{"compound": "chalcopyrite AgInTe2", "observed": "smallest direct gap = 1.12 eV (300 K, absorption)", "method": "PBE0", "computed minimum direct band gap [eV]": 1.58}
{"compound": "CaGa2O4", "space_group": "Pna21", "observed": "CaGa2O4 (phase not stated): static permittivity = 10.6 (ceramic, microwave frequency, sintered at 1275 C)", "method": "PBE+D3", "static dielectric constant ε0": 12.6}
{"compound": "calcite-type MnCO3", "observed": "volume = 10.28 Å³/atom (diffraction)", "method": "vdW-DF2", "mean atomic volume [A^3/atom]": 10.9}
{"compound": "tetragonal BiOI", "space_group": "P4/nmm", "observed": "smallest direct gap = 1.94 eV (298 K, optical absorption)", "method": "hybrid DFT (HSE06)", "computed minimum direct band gap [eV]": 2.73}
{"compound": "cubic FeCr2O4", "space_group": "Fd-3m, cubic", "observed": "bulk modulus = 203.3 GPa (chromite, spinel, single crystal, 298 K, adiabatic)", "method": "PBE+D3", "remark": "D3 may have made this false", "bulk modulus [GPa]": 186}
{"compound": "ZnIn2Te4", "space_group": "I-4", "system": "on the r2SCAN+rVV10 structure", "observed": "band gap = 1.4 eV (roughly, a direct gap, at an unstated temperature, by optical absorption)", "method": "QSGW with the vertex", "computed bandgap energy [eV]": 2.00}
{"compound": "trigonal BiTeI", "space_group": "P3m1, trigonal", "method": "DFT (PBE)", "remark": "the highest of several in any direction", "longitudinal-optical (LO) phonon frequency at the Brillouin zone center [cm⁻¹]": 147}
{"compound": "hexagonal Fe2Mo3O8", "space_group": "P63mc, hexagonal", "method": "r²SCAN+D4", "formation enthalpy [eV/atom]": -1.94}
{"compound": "rock-salt SnTe", "observed": "zone-centre TO phonon = 3.2 meV (rock salt, 4 K)", "method": "RPBE", "remark": "negative for an imaginary frequency, so the structure is unstable in this method; without LO-TO splitting", "highest optical phonon frequency at Γ [cm⁻¹]": -55}
{"compound": "CuCrO2", "space_group": "R-3m", "observed": "bulk modulus = 156.7 GPa (powder, high-pressure X-ray diffraction)", "method": "revPBE", "bulk modulus [GPa]": 142}
{"compound": "hexagonal K3SmGa3B12S12I", "space_group": "P6322, hexagonal", "observed": "volume = 21.05 Å³/atom (293 K, diffraction)", "method": "optB86b-vdW", "mean atomic volume [A^3/atom]": 20.8}
{"compound": "orthorhombic VAu2", "space_group": "Cmcm, orthorhombic", "method": "DFT (PBEsol)", "formation enthalpy [eV/atom]": -0.04}
{"compound": "CuNb3O8", "space_group": "P21/c", "method": "revTPSS", "formation enthalpy [eV/atom]": -2.29}
{"compound": "CsCdInTe3", "space_group": "C2/c", "observed": "band gap = 1.78 eV (monoclinic)", "method": "r²SCAN+rVV10", "computed minimum direct band gap [eV]": 1.73}
{"compound": "YAB (YAl3(BO3)4)", "observed": "C11 = 404.7 GPa (295 K, ultrasonic pulse-echo), C12 = 211.4 GPa (295 K, ultrasonic pulse-echo), C13 = 97.5 GPa (295 K, ultrasonic pulse-echo)", "method": "vdW-DF2", "isotropic shear modulus [GPa]": 86.2, "orientation-averaged Young's modulus [GPa]": 223, "isotropic Poisson ratio ν": 0.293, "elastic stiffness c11 [GPa]": 370, "elastic stiffness c12 [GPa]": 180, "elastic stiffness c13 [GPa]": 82.0}
{"compound": "tetragonal Ta5Ge3", "space_group": "I4/mcm, tetragonal", "observed": "a = 6.6, c = 12.01 Å (α, tetragonal)", "method": "BLYP", "a [Å]": 6.752, "cell parameter along the c axis [Å]": 12.261}